1. Cs2ThCl6 (space group Fm-3m): PBEsol0 volume 34 A^3/atom [experimental value: Cs2ThCl6 (P-3m1): volume = 33.68 Å³/atom (diffraction)]
2. B2 NiZn: HSE06 volume 12 A^3/atom [experimental value: volume = 12.30 Å³/atom (diffraction)]
3. Cu4ZnAl (space group P-1): PET-OMat-S (machine-learned potential) volume 13 A^3/atom
4. double perovskite BiNaCs₂Br₆: HSE06 volume 38 A^3/atom
5. rhombohedral CuBr<sub>3</sub> (space group No. 166): PBEsol volume 25 A^3/atom
6. triclinic ordered RhAl<sub>0.625</sub>Ga<sub>0.375</sub> (space group No. 1), P1 site ordering, fraction of unlike pairs = 58%: r2SCAN volume 14 A^3/atom
7. triclinic C<sub>7</sub>H<sub>3</sub>ClN<sub>2</sub>O<sub>2</sub> (space group No. 2), external pressure of 1.5 GPa: rVV10 volume 11 A^3/atom [experimental value: C7H3ClN2O2 (P-1) at ambient pressure: volume = 12.91 Å³/atom (294 K, diffraction)]
8. ZnAuSb (space group P63mc): r2SCAN volume 22 A^3/atom
9. tetragonal ordered Si<sub>0.5</sub>Sn<sub>0.5</sub> (space group No. 82), +0.8% isotropic strain within the (001) plane: BEEF-vdW volume 28 A^3/atom
10. orthorhombic Ba<sub>4</sub>NiBiO<sub>8</sub> (space group No. 65), +4.5% strain applied along the [001] axis: MACE-MPA-0 (machine-learned potential) volume 17 A^3/atom
11. monoclinic Al<sub>2</sub>Ti<sub>2</sub>O<sub>7</sub> (space group No. 15): PBEsol volume 12 A^3/atom
12. tetragonal NpAu<sub>2</sub>Sn<sub>2</sub> (space group No. 139): OFR2 (remark: not the ground state) volume 23 A^3/atom
13. cubic SrMg<sub>2</sub>La (space group No. 225): WC volume 32 A^3/atom
14. rhombohedral PbBi<sub>2</sub>S<sub>4</sub> (space group No. 166), -1% isotropic strain within the (0001) plane: vdW-DF-C09 volume 25 A^3/atom [experimental value: unstrained PbBi2S4 (Pnma): volume = 25.03 Å³/atom (diffraction)]
15. full-Heusler VCo<sub>2</sub>Sn: PET-OMat-S (machine-learned potential) volume 14 A^3/atom [experimental value: volume = 13.37 Å³/atom (diffraction)]
16. rhombohedral AuSbO<sub>2</sub> (space group No. 166), -1% isotropic strain within the (0001) plane: MACE-MPA-0 (machine-learned potential) volume 17 A^3/atom